[r²SCAN] NiCuAl2 (Fm-3m): cell volume per atom = 12.2 Å3/atom
[r2SCAN+rVV10] TcCl4 (technetium tetrachloride) (Fdd2): cell volume per atom = 22.8 Å3/atom; vs expt.: TcCl4 (Pbca): volume 24.69 Å³/atom (diffraction)
[r2SCAN+rVV10] Li4Ca5C2 (I4/mmm): cell volume per atom = 24.4 Å3/atom
[HSEsol] SrH2 (strontium hydride) (R-3m): cell volume per atom = 15.6 Å3/atom; vs expt.: SrH2 (Pnma): volume 14.93 Å³/atom (293 K, diffraction)